Computed values

monoclinic RhGa8 (C2/m) / r2SCAN meta-GGA / atomic volume: 17 Å3/atom
trigonal AgRh2Ir3Sb4Te8 (P-3) / r2SCAN+rVV10 / atomic volume: 23 Å3/atom
rhombohedral Mg2FeSbO6 (R3) / r2SCAN+U / atomic volume: 11 Å3/atom
Si(BO3)F (R3) / r2SCAN meta-GGA / atomic volume: 16 Å3/atom
Cs3AgAl4O8 (P-1) / DFT (PBEsol) / atomic volume: 19 Å3/atom
TaNbNi8 (P4/m) / r2SCAN meta-GGA / atomic volume: 12 Å3/atom
trigonal Cu2Be13Te14 (P3m1) / r2SCAN+rVV10 / atomic volume: 22 Å3/atom
tetragonal AcPdGe3 (I4mm) / DFT (PBEsol) / atomic volume: 21 Å3/atom
trigonal Sn3GeSe8 (P-3m1) / r2SCAN+rVV10 / atomic volume: 26 Å3/atom
cubic NaBa3Pd3Si20 (Pm-3n) / r2SCAN meta-GGA / atomic volume: 20 Å3/atom
tetragonal CsSr2LaNi8P8 (P4/nmm) / r2SCAN meta-GGA / atomic volume: 18 Å3/atom
tetragonal Ge2AsO6 (P4_2/mnm) / r2SCAN meta-GGA / atomic volume: 10 Å3/atom
tetragonal BaGeP2 (I-42d) / HSE06+D3 / atomic volume: 24 Å3/atom
CaV2O4 (C2221) / r2SCAN+U / atomic volume: 11 Å3/atom; vs experiment: CaV2O4 (Pnma): volume = 10.54 Å³/atom (diffraction)
orthorhombic RbMnZrF7 (Cmcm) / r2SCAN+U+rVV10 / atomic volume: 15 Å3/atom; vs experiment: RbMnZrF7 (P21/m): volume = 15.07 Å³/atom (293 K, diffraction)
rhombohedral Nb2In7N (R-3m) / DFT (PBEsol) / atomic volume: 21 Å3/atom
tetragonal Ti3Ta5 (P-4m2) / r2SCAN meta-GGA / atomic volume: 18 Å3/atom
Lu3ScSi4O14 (P2) / HSE06 hybrid DFT / atomic volume: 12 Å3/atom
cubic LiAg2Zn (Fm-3m) / r2SCAN meta-GGA / atomic volume: 15 Å3/atom
cubic Au (Im-3m) / r2SCAN meta-GGA / atomic volume: 18 Å3/atom; vs experiment: Au (Fm-3m): volume = 16.96 Å³/atom (diffraction)
Mg2TeSe (P3m1) / r2SCAN+rVV10 / atomic volume: 30 Å3/atom
rhombohedral Rb6Bi2O (R-3) / r2SCAN meta-GGA / atomic volume: 40 Å3/atom
rhombohedral ScSnS3 (R-3) / r2SCAN+rVV10 / atomic volume: 24 Å3/atom
monoclinic Ga4SiO8 (C2/m) / r2SCAN meta-GGA / atomic volume: 10 Å3/atom